Simulation summary

We ran PBEsol+D3(BJ) on ordered Li3OCl0.5Br0.5 (P4/mmm) (uniaxial [001] strain of +1.2%) (remark: without LO-TO splitting) and found that its maximum zone-center phonon frequency (no LO-TO splitting) is 605 cm-1.

When CuCoSi2 (Pmn2_1) is calculated with DFT (PBEsol), the DOS near E_F (about ±0.2 eV) is 0.386 states/eV per atom.

We ran PET-MAD-S 1.6 (machine-learned potential) on BiRbCs2F6 (Fm-3m) and found that its min. optical phonon freq. at Γ (imag. as negative) is -79.55 cm-1.

When ordered Sr0.5Ca0.5TiO3 (Imm2) is calculated with DFT (PBEsol), the hole effective mass (harmonic mean over directions) is 1.782 m0.

We ran vdW-DF2 on HfO2 (C2/m) (+0.8% biaxial strain in the (100) plane) and found that its cell volume per atom is 15.4 Å³ per atom. Measurements on unstrained HfO2 (P21/c) find a volume of 11.53 Å³/atom (diffraction).

We ran rev-vdW-DF2 on AlBN2 (R32) and found that its cell volume per atom is 11.1 Å³ per atom.

We ran DFT (PBE) on CsRbSr2Cl6 (Amm2) (+1% biaxial strain in the (001) plane, other dimensions held) and found that its E(ε) − E(0) is 0.048 meV atom⁻¹ and its ⟨σ_∥⟩ (tension positive) is 0.436 GPa.

We ran PW91+U on TiSiO4 (Cmmm) and found that its static dielectric constant κ is 24.3. Experiment gives Ti0.5Si0.5O2 (alloy) a static permittivity of 23 (sol-gel film calcined at 600 C, 0.5 kHz to 13 MHz, approximate).